Computed values

formula  symmetry  functional  volume per atom [Å³/atom]  lab value
SrTa₂O₆  P3̄1m  r2SCAN  14.4  SrTa2O6 (Pnma): volume 13.12 Å³/atom (diffraction)
BiInSe₂  R3̄m  r2SCAN+rVV10  28.1  -
stannite-type Cu₂CdSnTe₄  -  HSE06+D3  28.8  -
CuF₂  P4₂/mnm  r2SCAN  12.1  CuF2 (P21/c): volume 11.57 Å³/atom (diffraction)